Calculated properties

crystal & space group & case & theory & remark & result & experiment \\
\hline
Zr2VCo2Cu & P1 & - & PET-OMat-S (machine-learned potential) & - & mean atomic volume 14.7 Å³ per atom & - \\
HfSSe$_3$Sn & Pm & - & HSE06 & doubtful: it includes the strain energy of another functional's geometry & E$_f$ -0.94 eV per atom & - \\
Al$_3$Au$_2$GaMn$_2$Rh$_4$Ti$_4$ & Fmm2 & +1.5% strain applied along the [010] axis & r2SCAN & - & a 8.476 Å; b-axis lattice constant 8.621 Å; c lattice constant 12.47 Å; ρ$_{calc}$ 9.165 g/cm^3; avg. NN distance r$_{NN}$ 2.594 Å; minimum first-shell distance around Al 2.587 Å & - \\
FeHf$_3$Ir$_2$ & P4/mmm & (001) in-plane biaxial strain of +2.4%, no out-of-plane cell relaxation & LDA & doubtful & magnetic moment per atom 0.15 μ_B/atom & - \\
AlGa$_2$P$_3$ & Cm & 2 GPa & WC & - & mean atomic volume 20.1 Å³ per atom & - \\
F$_7$PbSb & P-1 & - & r2SCAN+rVV10 & - & mean atomic volume 13.5 Å³ per atom & - \\
AlAu$_2$Mg & Fm-3m & - & r2SCAN & - & E$_f$ -0.50 eV per atom & - \\
Ba3TaS6 & C2/m & - & MACE-MPA-0 (machine-learned potential) & - & bulk elastic modulus 42 GPa & - \\
PtSe$_6$SnTi & P3m1 & - & LDA & - & near-Fermi-level density of states (DOS, window half-width ≈ 0.2 eV) 0.222 states/eV per atom & - \\
Au$_4$Ca$_2$GaGe$_3$ & P-4m2 & -0.5% strain applied along the [001] axis & PET-OMat-S (machine-learned potential) & - & mean atomic volume 21.1 Å³ per atom & - \\
Hf$_3$O$_8$Sn & R-3m & - & r2SCAN & - & mean atomic volume 10.7 Å³ per atom & - \\
PbS$_3$SnZn & I4mm & - & HSE06 & doubtful: it includes the strain energy of another functional's geometry & E$_f$ -0.48 eV per atom & - \\
C9H5N & P-1 & - & r2SCAN+D3(BJ) & - & mean atomic volume 10.8 Å³ per atom & volume 11.28 Å³/atom (120 K, diffraction) \\
Al$_4$Cu$_5$Pt & P3m1 & - & EAM (force field) & - & mean atomic volume 14.0 Å³ per atom & - \\
CuMgRbTe$_2$ & I-4m2 & +2% strain applied along the [110] axis & OFR2 & doubtful & hole conductivity effective mass (directional harmonic mean) 0.641 m_e & - \\
MnNi$_3$Pt$_4$ & I4/mmm & - & PET-OMat-S (machine-learned potential) & - & elastic tensor component C$_{44}$ 106.7 GPa; Poisson's ratio ν$_H$ in the Hill approximation 0.271; longitudinal sound velocity v$_l$ (polycrystalline) 4.069 km s⁻¹; transverse sound velocity v$_t$ of the polycrystalline aggregate 2.280 km s⁻¹; Θ$_D$ (elastic) 316.7 K & - \\
In$_2$O$_4$SiZn & C2/m & (001) in-plane biaxial strain of +4.5%, no out-of-plane cell relaxation & PBEsol & - & R at 589 nm 48.99 %; index of refraction at 589 nm 2.253; imaginary refractive index (589 nm) 2.662; index of refraction at 193 nm 1.568; imaginary refractive index (193 nm) 0.889 & - \\
Ge$_7$La$_4$Ni$_6$Rh$_2$Si & I-42m & - & SevenNet-0 (machine-learned potential) & - & lowest zone-center optical phonon frequency (negative if imaginary) 60.36 cm^-1 & - \\
Mo4Rh8Co3Ni & Cm & - & HSE06 & - & near-Fermi-level density of states (DOS, window half-width ≈ 0.4 eV) 0.422 states/eV per atom; spin polarisation near the Fermi level 18.14 %; highest spin moment of any atom 2.239 Bohr magnetons & - \\
Cd$_2$MgO$_5$Zn$_2$ & I-4m2 & (001) plane strained biaxially by -0.8% & r2SCAN & - & perpendicular strain ε$_⊥$ along the (001) normal 1.184 % & - \\
Ag$_3$NbS$_3$Se & R3m & - & HSE06 & - & conduction-band effective mass 1.24 m_e & - \\
Co$_2$NiRhW$_2$ & C2 & (001) plane strained biaxially by -1.6% & PET-OMAD-S (machine-learned potential) & - & mean atomic volume 12.3 Å³ per atom & - \\
AlCFe$_2$Ru & P4/mmm & - & PBEsol & - & elastic tensor component C$_{13}$ 19.84 GPa; elastic tensor component C$_{33}$ 428.6 GPa; elastic tensor component C$_{44}$ 89.96 GPa; highest spin moment of any atom 1.434 Bohr magnetons; magnetocrystalline anisotropy per atom (positive favours an easy axis over an easy plane) -0.040 meV/atom; magnetocrystalline anisotropy energy per unit volume (positive values favor an easy axis) -0.580 MJ/m³ & - \\
Fe$_5$Ni$_6$Pt & Cmmm & - & r2SCAN & - & near-Fermi-level density of states (DOS, window half-width ≈ 0.4 eV) 0.625 states/eV per atom; spin polarisation near the Fermi level -54.17 %; highest spin moment of any atom 3.013 Bohr magnetons & - \\
AsCdGe$_2$P$_3$Sn & P1 & - & MACE-MPA-0 (machine-learned potential) & without LO-TO splitting & maximum zone-center phonon frequency (no LO-TO splitting) 306 cm^-1 & - \\
La$_3$O$_7$Pt$_2$ & I4/mmm & - & r2SCAN+rVV10 & - & near-Fermi-level density of states (DOS, window half-width ≈ 0.4 eV) 0.119 states/eV per atom & - \\
CCa$_2$IrZn & P4/mmm & 5 GPa & HSE06 & - & calculated bandgap energy 0.00 eV & - \\
Co10Au2In3Bi & Pmmm & - & MACE-MPA-0 (machine-learned potential) & without LO-TO splitting & maximum zone-center phonon frequency (no LO-TO splitting) 230 cm^-1 & - \\
AuInSb$_4$Sn$_4$ & P2 & 6 GPa & WC & - & mean atomic volume 24.9 Å³ per atom & - \\
AgHf$_2$N$_3$ & P-3m1 & - & PBEsol & - & mean atomic volume 12.6 Å³ per atom & - \\
Cu$_{12}$NbTi$_2$ & I4/m & 5 GPa & HSE06 & - & calculated bandgap energy 0.00 eV & - \\
Zr2Pt2GaBi & I-42d & - & r2SCAN+D3(BJ)-ATM & - & calculated E$_g$^dir 1.097 eV & - \\